dilithium peroxide (#189) by hybrid DFT (HSE06) → calculated E_gap 4.23 eV [expt.: Li2O2 (P63/mmc): optical gap = 3.0 eV (powder, 295 K, UV/Vis diffuse reflectance)]
CuIrO2 (#194), (10-12) surface plane by r²SCAN+U (remark: may be polar) → E_surf 1.40 J/m2
CaLu2ZrTe6 (#43) by G0W0@r²SCAN (with r²SCAN's spin-orbit coupling added) → calculated lowest direct energy gap at the G0W0 level including spin–orbit interaction 0.86 eV, calculated energy difference between the lowest direct and fundamental quasiparticle gaps (G₀W₀ including spin–orbit coupling) 0.00 eV
Rb2HgCd2Te4 (#72), neutral missing Cd atom (v_{Cd}), under cadmium-rich conditions by r²SCAN+rVV10 → formation energy 1.64 eV
massicot (plumbous oxide) by r²SCAN+rVV10 → volume per atom 19.2 Å3/atom [expt.: volume = 19.22 Å³/atom (diffraction)]
Mg5RhPd5Pb (#47), (001) surface plane by DFT (r2SCAN) → E_surf 0.67 J/m2
Al4Mo2O9 (#12) by r²SCAN+U → enthalpy of formation -2.87 eV atom⁻¹
Fe2ZrGa (#225) by DFT (r2SCAN) (remark: the magnetic order is undecided) → magnetization M 1.18 μB per atom
GaAl2N3 (#156) by DFT (r2SCAN) → enthalpy of formation -1.30 eV atom⁻¹
Ca2MgTe3 (#36) by r²SCAN+rVV10 → magnetization M 0.00 μB per atom
Bi2Sc3Zr3N4 (#58), (010) surface plane by PET-MAD, on structures that it relaxed and DFT didn't (remark: on (010), next to Sc and Zr) → dissociative adsorption energy of H2O with fragments on neighboring sites, relaxed and evaluated with a machine-learned potential -4.10 eV
Ba2Sr3O(O2)4 (#139) by hybrid DFT (HSE06) → calculated E_gap 3.42 eV
Sc2Zr2Tl2C3 (#166), without spin polarization by DFT (r2SCAN) → crystal density 7.84 g/cm3, atomization energy per atom 5.89 eV atom⁻¹, D(E_F) 0.172 per eV per atom
LiReO3 (#204) by DFT (r2SCAN) → volume per atom 10.2 Å3/atom
chalcopyrite silver indium ditelluride, H interstitial (H_{i}) by r²SCAN+rVV10 → change in total cell magnetisation on addition of one hydrogen atom 0.00 μB
TaRh6In5 (Cmmm), (100) surface by RPBE → RPBE ΔE_ads(*H) -0.43 eV, RPBE ΔE_ads(*S) -2.07 eV, DFT-RPBE ΔΔE_ads(H − S) 1.65 eV